According to HSE06, Al$_3$BP$_3$Sb (#38) (remark: doubtful: it includes the strain energy of another functional's geometry) has a formation energy from the elements of -0.4 eV atom⁻¹.
At the HSE06+D3 level, C$_{26}$H$_{34}$N$_4$ (#2) (at 1 gigapascals) shows a unit-cell edge length a of 5.078 Å, a b-axis lattice constant of 8.021 Å, a lattice parameter c of 12.08 Å, a mass density of 1.382 g/cm³, an average nearest-neighbor distance of 1.142 Å and a distance from hydrogen to the closest atom in its first coordination shell of 1.078 Å.
According to SOGGA, Ni$_9$FeZr$_2$ (#123) has a calculated VBM–CBM gap of 0.0 eV.
According to HSE06, PbFe$_2$Ba$_3$O$_9$ (#164) has a maximum site-projected spin moment of 3.750 μ_B.
According to SOGGA11, Fe$_2$MgSr$_3$O$_9$ (#164) (biaxially strained by -4.5% in the (0001) plane) has a calculated VBM–CBM gap of 0.5 eV.
According to r2SCAN+rVV10, CS2 (Pa-3) has a calculated smallest direct gap of 3.457 eV.
At the M05 level, RbGeCl$_3$ (#31) shows a calculated smallest direct gap of 5.527 eV. In experiments on RbGeCl3 (P21/m), the optical gap is 3.9 eV (powder, UV-visible absorption edge).
At the PBEsol level, phenacite-type Zn$_2$GeO$_4$ ([0001] axis strained uniaxially by -1%) (remark: without LO-TO splitting) shows a maximum zone-center phonon frequency (no LO-TO splitting) of 773 cm-1. In experiments on unstrained Zn2GeO4 (R-3), the highest zone-centre phonon is 802 cm⁻¹ (micro-Raman).
According to r2SCAN, Mg$_2$Ge$_2$P$_3$As (#6) ([001] axis strained uniaxially by -2%) has a unit-cell edge length a of 6.830 Å, a b-axis lattice constant of 8.192 Å, a lattice parameter c of 6.750 Å, a mass density of 3.307 g/cm³, an average nearest-neighbor distance of 2.364 Å and a distance from germanium to the closest atom in its first coordination shell of 2.223 Å.
According to BEEF-vdW, Cu6Ge (R-3m) has a calculated VBM–CBM gap of 0.0 eV.
According to PBEsol, Ga$_2$Ti$_6$O (#225) (remark: without LO-TO splitting) has a maximum zone-center phonon frequency (no LO-TO splitting) of 517 cm-1.
At the PBEsol level, BiAuCs$_2$ (#63) shows a v$_t$ (polycrystal) of 0.803 km s⁻¹ and a Debye temperature from elastic constants of 77.09 K.
According to r2SCAN, RuMo$_3$Nb$_4$ (#47) has a unit-cell edge length a of 3.198 Å, a b-axis lattice constant of 4.535 Å, a lattice parameter c of 9.079 Å, a mass density of 9.594 g/cm³, an average nearest-neighbor distance of 2.761 Å and a distance from niobium to the closest atom in its first coordination shell of 2.746 Å.
At the PBEsol level, Y2MnS4 (Fd-3m) (+3% uniaxial strain along [001], other dimensions held) shows a uniaxial tensile stress (negative in compression) of 2.827 GPa.
According to sX-LDA, Ga$_2$Bi$_2$Te$_3$S$_3$ (#6) has a calculated smallest direct gap of 0.536 eV.
At the r2SCAN level, CoPd7Pt (Imm2) (spins ferromagnetic) shows a N(E) within ~0.4 eV of E$_F$ of 1.005 states/eV per atom, a spin polarization near the Fermi level of -30.33 % and a maximum site-projected spin moment of 2.322 μ_B.
According to PBEsol, ordered Ta$_{0.25}$Nb$_{0.75}$As (#11) (at 3 gigapascals) has a volume per atom of 17 Å3/atom.
According to LDA, Cd$_3$Pt$_3$La$_2$ (#38) has a formation energy from the elements of -0.6 eV atom⁻¹.
At the LC-ωPBE level, Ta2O5 (Pnma) (on the lattice of V2O5) shows a strong-absorption edge at α = 10 × 10⁴ cm⁻¹ of 10.81 eV, a spectral reflectance at 589 nm of 7.630 %, a RI at 589 nm of 1.763, a k (589 nm) of 0.000, a RI at 193 nm of 1.871 and a k (193 nm) of 0.000. Experimentally, unstrained Ta2O5 (phase not stated) has a refractive index of 2.28 (at 400 nm).
According to PBEsol, PtLaGe$_2$Si (#107) has a N(E) within ~0.2 eV of E$_F$ of 0.274 states/eV per atom.
According to PBEsol, CoCrGe (#194) has a volume per atom of 12 Å3/atom. Experimentally, it has a volume of 12.43 Å³/atom (300 K, diffraction).
According to r2SCAN, Zn$_4$Cd$_2$MgTe$_7$ (#160) (at 4 gigapascals) has a calculated smallest direct gap of 1.583 eV.
At the PBEsol level, monoclinic In$_2$Ge$_2$O$_7$ shows a formation energy from the elements of -1.7 eV atom⁻¹.
At the HSE06 level, Cu$_2$MgCaP$_2$ (#164) (remark: doubtful: it includes the strain energy of another functional's geometry) shows a formation energy from the elements of -0.7 eV atom⁻¹.